formula  symmetry  case  expt.  theory  remark  computed band gap [eV]
tetragonal SrCuSF  P4/nmm, no. 129  -3.6% uniaxial deformation along [001]  unstrained SrCuSF (P4/nmm): band gap 3.1 eV  DFT-PBEsol  -  1.73
trigonal TiNbNi₂Cd₂  P-3m1, no. 164  -  -  v2-sregTM  -  0.00
TiPtO4  Cmmm  -  -  SCAN+rVV10  -  0.17
monoclinic NiNb₂Se₆  C2/m, no. 12  -  -  HISS  -  0.00
tetragonal UNi₂Ge₂  I4/mmm, no. 139  -  band gap 0 eV (ThCr2Si2 type, a metal, no gap)  hybrid DFT (HSE06)  not the ground state  0.00
rhombohedral MgHg₄Se₂Te₃  R3m, no. 160  cell parameters taken from MgCd₄Se₂Te₃  -  PBEsol+D3  -  0.00
tetragonal MnFe₁₁Pt₄Pd₂Ni₂  I4mm, no. 107  -  -  BEEF-vdW  -  0.00
orthorhombic Cd₃Hg₂S₄Te  Imm2, no. 44  -  -  hybrid DFT (HSE06)  -  0.74
monoclinic La₃Cu₂Ga₄  C2/m, no. 12  -  -  r²SCAN+SOC  -  0.00
tetragonal Ag₂ScTlS₄  I-4, no. 82  -  -  hybrid DFT (HSE06)  -  1.88
cubic AuCu  Pm-3m, no. 221  -  -  GW (G0W0 from PBEsol)  -  0.00
triclinic Ge₂Bi₂Te₅  P1, no. 1  56% unlike-species pairs, P1 ordering  -  hybrid DFT (HSE06)  -  0.61
L10 CoPt  -  uniaxial strain ∥ [001]: +1%, transverse dimensions constant  unstrained CoPt (phase not stated): band gap 0 eV (metallic, no gap)  PBEsol+DMFT  -  0.00
orthorhombic Hf₃Zr₂MnGaSb₂  Amm2, no. 38  ↑↓↑↓ spin stacking of (001) planes  -  HSE03  -  0.00
rhombohedral BaSrLa₂N₂O₂  R3m, no. 160  20% unlike-species pairs, R3m ordering  -  hybrid DFT (HSE06)  -  2.18
orthorhombic ReW₂MoSe₈  Imm2, no. 44  -  -  r²SCAN+D3(BJ)  -  0.00
hexagonal BaNbAs₂  P6₃/mmc, no. 194  -  -  hybrid DFT (HSE06)  -  0.00
monoclinic YCuSnS₃  P2₁/m, no. 11  under biaxial strain of -1.5% in the (001) plane  -  hybrid DFT (HSE06)  -  2.07
hexagonal GeSe  P6₃/mmc, no. 194  under biaxial strain of -2.4% in the (10-10) plane  unstrained GeSe (Pnma): band gap 1.13 eV (single crystal, room-temperature absorption)  OFR2  -  0.00
BrI  Cmcm  -2% biaxial strain in the (001) plane  -  r²SCAN+D3(BJ)  -  1.36
orthorhombic PbCdSn₂TeSe₃  Pmmm, no. 47  -  -  DFT (r2SCAN)  -  0.00
pseudobrookite MgTi₂O₅  -  under biaxial strain of +1.6% in the (010) plane  unstrained MgTi2O5 (pseudobrookite, Cmcm): band gap 3.4 eV  hybrid DFT (HSE06)  -  4.38
rhombohedral CuGa₄MnSe₈  R3m, no. 160  under biaxial strain of +1.5% in the (0001) plane  -  PBEsol+DMFT  -  0.00
monoclinic Sn₃TiTe₈  C2/m, no. 12  -  -  rev-vdW-DF2  -  0.00
hexagonal Zr₃TiSb₄  P-6m2, no. 187  0% unlike-species pairs, P-6m2 ordering  -  hybrid DFT (HSE06)  -  0.00
tetragonal SrLa₂Nb₂O₉  I4/mmm, no. 139  -  -  vdW-DF-C09  -  1.48
hexagonal ZnCN₂  P6₃/mmc, no. 194  -  ZnCN2 (I-42d): band gap 4.32 eV (indirect gap)  DD-PBE0  -  3.43
orthorhombic Li₂HgGeS₂Se₂  Fmm2, no. 42  under biaxial strain of -2% in the (001) plane  -  DFT (r2SCAN)  -  1.59
tetragonal Sr₂Zn₃Ga₄Pb  P-4m2, no. 115  +1.6% uniaxial deformation along [110]  -  MS2  -  0.00
TaNb3As4  Cm  -  -  DFT (r2SCAN)  -  0.00
Ga2AsSb  P3m1  on the lattice of Ga2PSb  unstrained GaAs0.5Sb0.5 (alloy, F-43m): band gap 0.81 eV  hybrid DFT (HSE06)  -  0.17
tetragonal Ba₂AlBiO₆  I4/mmm, no. 139  cell parameters taken from Sr₂AlBiO₆  -  hybrid DFT (HSE06)  doubtful: two programs disagree under PBEsol  2.02